Computed values

1. Cu2HgO4 (I41/amd): LDA atomic volume 11.8 A^3/atom
2. ordered Si0.5Ge0.25Sn0.25 (Cm): vdW-DF2 electronic density of states near the Fermi level (within about 0.4 eV) 0.105 states/eV per atom
3. platinum palladium tin silicide (PtPdSnSi) (Pmc2_1): PBE (remark: doubtful: it includes the strain energy of another functional's geometry) E_f -0.49 eV/atom
4. NaBiO3 (R3c): rSCAN (remark: doubtful: it includes the strain energy of another functional's geometry) E_f -1.28 eV/atom
5. ordered Hf0.25Ti0.75O2 (C2/m), under biaxial strain of +2% in the (100) plane: PET-OMAD-S (machine-learned potential) atomic volume 11.0 A^3/atom
6. Ga2AlPAs2 (I-4m2): PBE directional harmonic mean hole mass ⟨1/m_h*⟩⁻¹ 0.179 m₀
7. TiNbC2 (P4/mmm): LDA E_f -0.81 eV/atom
8. potassium hexachlorotellurate(IV) (Fm-3m), under 1 GPa pressure: PBE atomic volume 29.0 A^3/atom; vs experimental value: K2TeCl6 (Fm-3m) at ambient pressure: volume 28.96 Å³/atom (diffraction)
9. indium gallium aluminum antimonide (In3GaAlSb5) (P1), P1 site ordering, fraction of unlike pairs = 47%: mBJ directional harmonic mean hole mass ⟨1/m_h*⟩⁻¹ 0.080 m₀
10. R8 elemental silicon (R-3), under biaxial strain of -2% in the (0001) plane: PBEsol E_strain 8.785 meV/atom, mean in-plane stress σ_∥ (positive = tensile) -4.030 GPa
11. Li3Hg (Pm-3m), on the lattice of Ag3Hg: PBE electronic density of states near the Fermi level (within about 0.2 eV) 0.374 states/eV per atom, mean Fermi speed 8.191 10⁵ m/s
12. copper scandium aluminum oxide (Cu2ScAlO4) (P-3m1): GW (G0W0@PBE) theoretical minimum direct energy gap 3.420 eV